Computed values

[EAM (force field)] CoFe in No. 12, +3% uniaxial deformation along [010]: volume = 11.5 Å³/atom; vs expt.: unstrained CoFe (Pm-3m): volume 11.66 Å³/atom (diffraction)
[PBE] BaLaCo2O6 in No. 123, opposite spins on successive (001) layers (remark: doubtful: it includes the strain energy of another functional's geometry): energy relative to the ferromagnetic start = 92.22 meV per Co atom
[PBEsol] TiSiO4 (titanium orthosilicate) in No. 216: mean electronic relative permittivity = 2.611, long-wavelength refractive index (mean over directions) = 1.616, birefringence (extraordinary less ordinary index) = 0.000
[PBEsol] MnS (manganese sulfide) in No. 119: volume = 19.3 Å³/atom; vs expt.: MnS (F-43m): volume 21.95 Å³/atom (diffraction)
[LDA] RuCoBr6 in No. 162 (remark: doubtful: it includes the strain energy of another functional's geometry): energy of formation = -0.65 eV/atom
[LDA] LaCuOSe (lanthanum copper oxyselenide) in No. 129, -1.5% biaxial strain parallel to (110): mean electron mass = 0.52 m_e
[PET-OMat-S (machine-learned potential)] SnGe2Si3N8 in No. 12, +2.4% uniaxial deformation along [100]: volume = 10.0 Å³/atom
[MACE-MPA-0 (machine-learned potential)] Co5Pd2 in No. 12, +1.5% biaxial strain parallel to (100): volume = 12.6 Å³/atom